Compound & Symmetry & System & Theory & Remark & Result & observed \\
\hline
PdS$_{2}$Cl$_{2}$ & No. 12 & - & HSE06+D3(BJ) & - & average volume per atom 20.0 Å^3/atom & - \\
Mg$_{3}$ZnO$_{4}$ & No. 121 & - & hybrid DFT (HSE06) & - & theoretical electronic band gap 4.37 eV & - \\
InGaSSe & No. 186 & - & MACE-MPA-0+D3(BJ) (machine-learned potential) & - & ΔH$_{f}$ -0.56 eV/atom & - \\
AlIn$_{3}$S$_{4}$ & No. 221 & - & PET-OMat-S (machine-learned potential) & - & longitudinal acoustic velocity (polycrystalline average) 4.214 km s⁻¹; transverse acoustic velocity v$_{T}$ in polycrystalline form 2.062 km s⁻¹; Debye temperature from elastic constants 246.7 K & - \\
BaMgCu & P4/nmm & - & hybrid DFT (HSE06) & - & theoretical electronic band gap 0.00 eV & - \\
cubic boron arsenide & - & +1.5% uniaxial strain parallel to [001] & hybrid DFT (HSE06) & - & theoretical electronic band gap 1.69 eV & unstrained BAs (zincblende, F-43m): band gap = 1.82 eV \\
Sr$_{2}$CaO$_{2}$ClBr & No. 107 & - & DFT (PBEsol) & without LO-TO splitting & ω$_{max}$(Γ) 543 cm⁻¹ & - \\
cubic zirconium(IV) nitride & - & (001)-plane biaxial strain: -2% & DFT (r2SCAN) & - & ΔE vs. the undeformed cell 12.73 meV per atom; avg. in-plane stress (+ = tension) -9.726 GPa & - \\
MgAg$_{2}$GeO$_{4}$ & No. 82 & - & HISS & - & conduction-band effective mass 0.37 m_e & - \\
La$_{2}$AuZn & No. 6 & - & hybrid DFT (HSE06) & - & DOS within ~0.2 eV of E$_{F}$ 0.663 states/eV per atom; mean Fermi velocity ⟨v$_{F}$⟩ 3.371 10⁵ m/s & - \\
Eu3Bi2 & P-3m1 & - & HSE12s & - & maximum local spin moment 7.033 μB & - \\
In2O3 & R-3 & - & hybrid DFT (HSE06) & - & average volume per atom 13.4 Å^3/atom & In2O3 (R-3c): volume = 12.61 Å³/atom (diffraction) \\
YGaCO & No. 166 & -4.5% uniaxial strain parallel to [1$\bar{1}$00] & TPSS & - & theoretical electronic band gap 0.45 eV & - \\
PdIn2 & I4/mcm & -0.8% biaxial strain in the (100) plane & DFT (PBEsol) & - & DOS within ~0.2 eV of E$_{F}$ 0.374 states/eV per atom; ΔE vs. the undeformed cell 1.102 meV per atom; avg. in-plane stress (+ = tension) -0.984 GPa & - \\
Ag$_{3}$Ge & No. 221 & - & DFT (r2SCAN) & without LO-TO splitting & ω$_{max}$(Γ) 151 cm⁻¹ & - \\
B3AlPSb3 & R3m & - & rev-vdW-DF2 & doubtful: it includes the strain energy of another functional's geometry & ΔH$_{f}$ 0.37 eV/atom & - \\